First-principles data

compound  symmetry  system  lab value  method  remark  bulk modulus [GPa]
MnFePtPd9  P3m1  -  -  MACE-MPA-0 (machine-learned potential)  -  161
ordered In0.5Ga0.5P  P-4m2  constrained to the InGaAs2 lattice  -  PET-OMAD-S+D3(BJ) (machine-learned potential)  -  44
AlN  Fm-3m  -  bulk modulus = 221 GPa (rocksalt)  PBEsol  -  265
YScInN3  P3m1  -  -  PET-MAD-S 1.6 (machine-learned potential)  -  173
ordered Cd0.8Zn0.2O  R-3m  -  -  SevenNet-l3i5 (machine-learned potential)  -  134
Sc2FeO3S  P-6m2  -  -  PET-OMat-S (machine-learned potential)  doubtful: it relaxed to a cell whose proportions differ from the given one's by over 8%  44
bcc Nb  -  -  bulk modulus = 170 GPa (bcc)  optB88-vdW  -  171
CuZn5Te6  P3m1  -  -  PET-OMat-S (machine-learned potential)  -  43
C40 TaSi2  P6222  -  bulk modulus = 192.5 GPa (295 K, resonant ultrasound spectroscopy)  r2SCAN  -  196
InVC2  R3m  -  -  PET-OMat-S (machine-learned potential)  -  133
Cu2NF  P-4m2  -  -  PET-MAD-S 1.6 (machine-learned potential)  -  112
ordered Mg0.5Zn0.5O  P3m1  -  -  rigid-ion Morse (force field)  -  134
Ga3InN4  I4/mmm  -  -  PET-OMAD-S (machine-learned potential)  -  208
NiCu2Al3  P-3m1  -  -  MACE-MPA-0 (machine-learned potential)  -  142
Ga3As2Sb  I-4m2  -  -  PBEsol  -  61
ordered Sn1.5Ge1.5As4  R3  -  -  PBE  -  35
ordered Mg0.5Cd0.5Al2O4  F-43m  -  -  MACE-MPA-0 (machine-learned potential)  -  175
Ba2ZrPbO6  P4/mmm  -  -  MACE-MPA-0+D3(BJ) (machine-learned potential)  -  132
HfNiGe  F-43m  -  -  PBEsol  -  159
Pd2CuBi  P-6m2  -  -  PET-MAD-S 1.6 (machine-learned potential)  -  108
Hg4Zn2Se3Te3  Pm  -  -  Stillinger-Weber (force field)  -  51
ordered MgTe0.25Se0.75  P-43m  -  -  PBEsol  -  45
bcc Fe  -  -  bulk modulus = 170 GPa (isothermal)  LAK  doubtful  152
WTa  Cmmm  -  -  EAM (force field)  -  248
ordered AlAs0.5Sb0.5  R3m  -  -  LDA  -  64
RbLaHf2S6  P4/mmm  -  -  SevenNet-l3i5 (machine-learned potential)  -  79
fcc Ni  -  -  bulk modulus = 187.6 GPa (0 K)  r2SCAN  -  218
Li3As  P63/mmc  constrained to the Li3Sb lattice  -  PBEsol  -  15
ordered Sn0.125Si0.875  P-43m  constrained to the GeSi7 lattice  -  LDA  -  111
ordered Ge0.5Sn0.5O2  Cmmm  -  -  rigid-ion Morse (force field)  -  247
Mg2PBr  P-6m2  -  -  PBEsol  -  47
wurtzite MgTe  -  -  -  PBE  -  34